Computed values

We ran WC on HfPo (Fm-3m) and found that its DOS within ~0.2 eV of E$_F$ is 1.117 states/eV per atom.
When Eu$_2$H$_3$Cl (P$\bar{3}$m1, No. 164) (+2.4% biaxial (0001) strain at constant perpendicular cell length) is calculated with GAM, the total magnetic moment per atom is 2.33 Bohr magnetons per atom.
We ran HSEsol on Co2Ag2CuRh (C2/m) and found that its total magnetic moment per atom is 0.85 Bohr magnetons per atom.
We ran r2SCAN+D3(BJ)-ATM on CH$_2$Br$_2$ (C2/c, No. 15) and found that its calculated minimum direct band gap is 4.543 eV.
When InSbO$_4$ (Cmmm, No. 65) is calculated with CHGNet 0.3.0 (machine-learned potential), the bulk modulus K is 137 GPa.
When C38-type MnAlGe (ε = +1% along [100], all other strain components zero) is calculated with rev-vdW-DF2+SOC, the calculated E$_{gap}$ is 0.00 eV. In the lab, unstrained MnAlGe (P4/nmm) shows a band gap of 0 eV (metallic, no gap).
We ran PBEsol+SOC on plutonium chloride (PuCl$_3$) (P6$_3$/m, No. 176) (remark: doubtful) and found that its calculated E$_{gap}$ is 0.00 eV.
When InGaNAs (Pm, No. 6) is calculated with r2SCAN meta-GGA, the ΔE$_f$ is -0.11 eV atom⁻¹.
We ran DFT (PBEsol) on UAsTe (P4/nmm, No. 129) (+4.5% biaxial (001) strain at constant perpendicular cell length) and found that its mean nearest-neighbor separation is 3.065 angstrom, its minimum first-shell coordination distance d$_{min}$ of As is 3.006 angstrom and its longest center-to-vertex distance in the As coordination polyhedron is 3.009 angstrom.
We ran PET-MAD-S 1.6 (machine-learned potential) on TiTa2Mo5 (I4/mmm) (remark: without LO-TO splitting) and found that its ω$_{max}$(Γ) is 262 1/cm.
When niobium silicide (Nb$_7$Si) (I4/mmm, No. 139) is calculated with vdW-DF-cx, the DOS within ~0.2 eV of E$_F$ is 1.086 states/eV per atom.
We ran HSE06 hybrid DFT on Ba$_5$As$_2$OSe (P4/mmm, No. 123) and found that its volumetric mass density is 4.984 g cm⁻³, its mean nearest-neighbor separation is 3.026 angstrom, its cell parameter a is 5.059 angstrom, its unit-cell parameter c is 12.13 angstrom and its average As-site bond length (9 nearest neighbors) is 3.573 angstrom.
When intermetallic Zr$_2$TiCo$_3$Cu$_6$ (Fmmm, No. 69) (-1.6% isotropic strain within the (001) plane) is calculated with GAM, the DOS within ~0.4 eV of E$_F$ is 0.390 states/eV per atom.
We ran PET-OMat-S (machine-learned potential) on ordered In$_{0.8}$Ga$_{0.2}$As (I$\bar{4}$, No. 82) and found that its wavenumber of the lowest-lying optical phonon at the Brillouin zone centre (negative if imaginary) is 61.14 1/cm.
When strontium magnesium selenide (Sr$_2$MgSe$_3$) (Immm, No. 71) is calculated with M08-SO, the calculated minimum direct band gap is 4.742 eV.
When RuNi4 (Immm) is calculated with PET-OMat-S (machine-learned potential) (remark: without LO-TO splitting), the ω$_{max}$(Γ) is 263 1/cm.
When Pb3MgHg2Te6 (Cmmm) is calculated with r2SCAN meta-GGA, the ΔE$_f$ is -0.39 eV atom⁻¹.
We ran r2SCAN meta-GGA on MgCuPI (Pmm2, No. 25) and found that its cell volume per atom is 25.8 Å3/atom.
When PbGe$_3$Te$_4$ (R3m, No. 160) (under 2 GPa pressure) is calculated with HSE06 hybrid DFT, the calculated minimum direct band gap is 0.793 eV and the median optical excitation energy is 2.374 eV.
We ran DFT (PBEsol) on intermetallic LaPt$_4$CuGa$_2$ (C2/m, No. 12) (remark: doubtful: it relaxed to a cell whose proportions differ from the given one's by over 8%) and found that its DOS within ~0.2 eV of E$_F$ is 0.425 states/eV per atom.
When intermetallic Co$_3$Ag$_4$Cu (P2/m, No. 10) is calculated with DFT-LDA (remark: doubtful: it includes the strain energy of another functional's geometry), the ΔE$_f$ is 0.44 eV atom⁻¹.
When calcium copper phosphide (Ca$_2$Cu$_6$P$_5$) (I4/mmm, No. 139) (-1.6% isotropic strain within the (001) plane) is calculated with DFT (PBEsol), the DOS within ~0.4 eV of E$_F$ is 0.209 states/eV per atom, the elastic strain energy is 4.513 meV/atom and the average in-plane stress (σ$_{xx}$ + σ$_{yy}$)/2 (tensile > 0) is -2.900 GPa.
When CuAu-type CuInS$_2$ (-1.6% isotropic strain within the (001) plane) is calculated with DFT (PBEsol), the E$_{onset}$ (α = 10 μm⁻¹) is 1.640 eV, the R(589 nm) is 27.96 %, the real part of the complex refractive index at 589 nm is 2.956, the extinction coefficient k at 589 nm is 0.874, the real part of the complex refractive index at 193 nm is 1.804 and the extinction coefficient k at 193 nm is 1.888. Experimentally, unstrained CuInS2 (chalcopyrite, I-42d) has a refractive index of 2.6.
When rhombohedral BN (under 3 GPa pressure) is calculated with LDA (VWN), the calculated minimum direct band gap is 4.588 eV. As measured, BN (hexagonal (layered), P63/mmc) has a smallest direct gap of 6.42 eV (film, 300 K, photocurrent excitation spectroscopy).
We ran PET-OMat-S+D3(BJ) (machine-learned potential) on Ca$_4$BiTe$_2$Br (Cccm, No. 66) and found that its ΔE$_f$ is -1.54 eV atom⁻¹.
We ran PBEsol+DMFT on cobalt rhenium sulfide (CoReS$_4$) (Cmmm, No. 65) and found that its largest long-lived d-shell local moment in the paramagnetic state is 0.185 μB, its largest equal-time local magnetic moment of any d shell is 1.371 μB and its quasiparticle mass renormalization is 1.083.
When EuCd (Pnma) is calculated with r2SCAN meta-GGA, the longitudinal wave velocity of the polycrystalline aggregate is 2.476 km s⁻¹, the speed of sound (shear waves, polycrystal) is 1.266 km s⁻¹ and the elastic Debye temperature θ$_D$ is 133.3 K.
We ran PET-OMat-S (machine-learned potential) on intermetallic Mg$_2$LuAu$_2$Ga$_2$ (R$\bar{3}$m, No. 166) and found that its bulk modulus K is 73 GPa.
We ran DFT (PBEsol) on ZnHgSeTe (Pmm2, No. 25) and found that its wavenumber of the lowest-lying optical phonon at the Brillouin zone centre (negative if imaginary) is 27.23 1/cm.
When intermetallic LuNiGa$_5$ (P4/mmm, No. 123) (+1.5% isotropic strain within the (001) plane) is calculated with PET-MAD-S 1.6 (machine-learned potential), the cell volume per atom is 16.9 Å3/atom.
We ran HSE06 hybrid DFT on Sc$_6$GeTe$_3$Se$_2$ (C2/m, No. 12) (using the Y$_6$GeTe$_3$Se$_2$ cell parameters) and found that its calculated E$_{gap}$ is 0.00 eV.
We ran SevenNet-0 (machine-learned potential) on CaAg2S2 (I41/amd) and found that its C44 is 14.85 GPa, its VRH Poisson's ratio is 0.340, its longitudinal wave velocity of the polycrystalline aggregate is 3.745 km s⁻¹, its speed of sound (shear waves, polycrystal) is 1.846 km s⁻¹ and its elastic Debye temperature θ$_D$ is 219.5 K.